Sc6TeO12 (R-3): calculated and measured properties

### Lattice constant c
| source | value | notes |
|---|---|---|
| GGA-PBEsol | 8.707 Å | calculated |
| HSE06 hybrid DFT | 8.721 Å | calculated |
| r2SCAN meta-GGA | 8.735 Å | calculated |
| expt. | 8.734 Å | rhombohedral, 298 K, powder XRD |

### Lattice constant a
| source | value | notes |
|---|---|---|
| r2SCAN meta-GGA | 9.253 Å | calculated |
| GGA-PBEsol | 9.219 Å | calculated |
| HSE06 hybrid DFT | 9.245 Å | calculated |
| expt. | 9.245 Å | rhombohedral, 298 K, powder XRD |